First-principles data

crystal & symmetry & system & method & result & experimental value \\
\hline
MgCd2SnO4 & P3m1 & on the lattice of MgCd2ZnO4 & LDA & electronic density of states near the Fermi level (within about 0.2 eV) 0.141 states/eV per atom & - \\
cubic Na$_3$SbSe$_4$ & I-43m & - & PBE+D3(BJ) & average volume per atom 25.4 Å^3/atom & volume = 26.38 Å³/atom (diffraction) \\
anatase TiO2 & I41/amd & - & GW (G0W0 from PBEsol) & computed E$_g$ (direct) 3.961 eV & smallest direct gap = 3.5 eV (anatase) \\
PbZnS$_2$ & P6$_3$mc & - & HSE06@PBE & computed E$_g$ (direct) 2.308 eV & - \\